Formula  Symmetry  Case  Theory  Remark  Result  experiment
AlPd2  P6_3/mmc, hexagonal  fixed Pd2Pb cell  SCAN+rVV10  -  electronic density of states near the Fermi level (within about 0.2 eV) 0.372 states/eV per atom  -
NaCl-type CY  -  -  PBEsol  -  electronic density of states near the Fermi level (within about 0.2 eV) 0.799 states/eV per atom; average band velocity magnitude at EF 5.511 10⁵ m/s; energy per atom referenced to the Cmcm structure 70.92 meV atom⁻¹  -
Ge4Pd3Sr2Zn  P-4m2, tetragonal  uniaxial [001] strain of +1%  BEEF-vdW  -  electronic density of states near the Fermi level (within about 0.2 eV) 0.460 states/eV per atom  -
Al4NiRh  P3m1, trigonal  -  PBEsol+SOC  doubtful  electronic density of states near the Fermi level (within about 0.2 eV) 0.436 states/eV per atom  -
Fe2Ir5Ni2Si  P4/mmm, tetragonal  -  LDA  -  electronic density of states near the Fermi level (within about 0.2 eV) 1.143 states/eV per atom  -
CuFeSe3  R-3, rhombohedral  -  PBEsol  -  electronic density of states near the Fermi level (within about 0.2 eV) 0.878 states/eV per atom; largest local spin magnetic moment μ_spin 0.983 Bohr magnetons  -
Bi3CoLa2Rh4  P-4m2, tetragonal  -  r2SCAN  -  electronic density of states near the Fermi level (within about 0.2 eV) 0.605 states/eV per atom; Hill shear modulus 26.75 GPa; VRH Young's modulus 74.29 GPa; elastic stiffness constant C11 153.2 GPa; elastic stiffness constant C12 64.55 GPa; elastic stiffness constant C13 107.3 GPa  -
Al2CIn  P6_3/mmc, hexagonal  pressure: 6 GPa  HSE06  -  electronic density of states near the Fermi level (within about 0.2 eV) 0.114 states/eV per atom  -
AgAuY  I4mm, tetragonal  -  r2SCAN  -  electronic density of states near the Fermi level (within about 0.2 eV) 0.354 states/eV per atom; average band velocity magnitude at EF 6.473 10⁵ m/s  -
CNb3Sn  Cmcm, orthorhombic  biaxially strained by +3% in the (100) plane, cell otherwise fixed  r2SCAN  doubtful  electronic density of states near the Fermi level (within about 0.2 eV) 0.689 states/eV per atom; strain energy 32.37 meV atom⁻¹  -
Ag7Al  Fmmm  +3% shear strain between [010] and [100]  r2SCAN+SOC  -  electronic density of states near the Fermi level (within about 0.2 eV) 0.273 states/eV per atom; strain energy 2.416 meV atom⁻¹; shearing stress 1.546 GPa  -
Hf3Mo4  I4/mmm, tetragonal  -  PBEsol  -  electronic density of states near the Fermi level (within about 0.2 eV) 1.264 states/eV per atom  -
Ru2RhAl3  P4/mmm  -  WC  -  electronic density of states near the Fermi level (within about 0.2 eV) 0.610 states/eV per atom  -
Ba2InP2  Cmc2_1, orthorhombic  -  HSE06  doubtful  electronic density of states near the Fermi level (within about 0.2 eV) 0.232 states/eV per atom  -
Mn2S6Ti  C2/m, monoclinic  -  rev-vdW-DF2+SOC  -  electronic density of states near the Fermi level (within about 0.2 eV) 0.327 states/eV per atom; largest local spin magnetic moment μ_spin 2.637 Bohr magnetons; maximum absolute m_orb over all atomic sites 0.004 Bohr magnetons  -
Pd5Ag2Te  I4mm  -  HISS  -  electronic density of states near the Fermi level (within about 0.2 eV) 0.222 states/eV per atom  -
Co3Mo5Ni2  Cm, monoclinic  pressure: 10 GPa  HSE06  -  electronic density of states near the Fermi level (within about 0.2 eV) 0.647 states/eV per atom  -
Br6Tl2W  Fm-3m, cubic  (111) biaxial strain, ε = -2%  HSE06  doubtful: the cell isn't fully relaxed  electronic density of states near the Fermi level (within about 0.2 eV) 1.030 states/eV per atom; strain energy 5.181 meV atom⁻¹; average in-plane stress (σxx + σyy)/2 (tensile > 0) -0.460 GPa  -
Co4Fe4NiPt  Amm2, orthorhombic  -  r2SCAN  -  electronic density of states near the Fermi level (within about 0.2 eV) 0.734 states/eV per atom; spin polarization near the Fermi level -66.16 %; largest local spin magnetic moment μ_spin 2.976 Bohr magnetons  -
In3PAs2  P4/mmm  -  LDA  -  electronic density of states near the Fermi level (within about 0.2 eV) 0.434 states/eV per atom  -
Al2Ga2Lu  I4/mmm, tetragonal  (001) biaxial strain, ε = -1%  AM05  doubtful  electronic density of states near the Fermi level (within about 0.2 eV) 0.366 states/eV per atom  -
HfFeSb  P63mc  -  HSE06  -  electronic density of states near the Fermi level (within about 0.2 eV) 0.287 states/eV per atom; spin polarization near the Fermi level -23.48 %; largest local spin magnetic moment μ_spin 2.376 Bohr magnetons  -
CdGe2Mn3  P6/mmm, hexagonal  -  HSE03  -  electronic density of states near the Fermi level (within about 0.2 eV) 0.390 states/eV per atom; spin polarization near the Fermi level -51.43 %; largest local spin magnetic moment μ_spin 3.507 Bohr magnetons  -
AuInNi  Imma, orthorhombic  uniaxial [010] strain of -0.8%  WC  -  electronic density of states near the Fermi level (within about 0.2 eV) 0.485 states/eV per atom; strain energy 0.291 meV atom⁻¹; uniaxial tensile stress (negative in compression) -0.547 GPa  -
Fe3Ni5  R-3m, rhombohedral  (0001) biaxial strain, ε = -1.6%  r2SCAN  -  electronic density of states near the Fermi level (within about 0.2 eV) 0.762 states/eV per atom; spin polarization near the Fermi level -63.86 %; largest local spin magnetic moment μ_spin 2.873 Bohr magnetons; strain energy 7.425 meV atom⁻¹; average in-plane stress (σxx + σyy)/2 (tensile > 0) -7.022 GPa  -
AsBBaIr2  I4mm, tetragonal  [110]–[001] shear strain: +1.8%  PBEsol  -  electronic density of states near the Fermi level (within about 0.2 eV) 0.275 states/eV per atom; strain energy 0.822 meV atom⁻¹; shearing stress 0.776 GPa  -
Al2CoFeMn2Rh2  P-4m2, tetragonal  -  AM05  -  electronic density of states near the Fermi level (within about 0.2 eV) 0.754 states/eV per atom; spin polarization near the Fermi level 93.82 %; largest local spin magnetic moment μ_spin 2.930 Bohr magnetons  -
MgSi4Sr  P6/mmm, hexagonal  -  rSCAN  -  electronic density of states near the Fermi level (within about 0.2 eV) 0.438 states/eV per atom  -
ordered ScSi1.5Ge0.5  Pm, monoclinic  -  r2SCAN+SOC  -  electronic density of states near the Fermi level (within about 0.2 eV) 0.354 states/eV per atom  -
L21 AlCo2Nb  -  -  r2SCAN  -  electronic density of states near the Fermi level (within about 0.2 eV) 0.210 states/eV per atom; average band velocity magnitude at EF 4.509 10⁵ m/s; spin polarization near the Fermi level 99.98 %; largest local spin magnetic moment μ_spin 1.181 Bohr magnetons  ordered moment = 0.67 μB (for Co)
Y3Pt2In3  P-62m  -  PBEsol  doubtful  electronic density of states near the Fermi level (within about 0.2 eV) 0.535 states/eV per atom  -
Co5Cu  Cmmm, orthorhombic  -  HSE06  doubtful: the cells may be in different spin or electronic states, so their differences needn't come from the stated change  electronic density of states near the Fermi level (within about 0.2 eV) 0.419 states/eV per atom; spin polarization near the Fermi level -54.19 %; largest local spin magnetic moment μ_spin 2.059 Bohr magnetons  -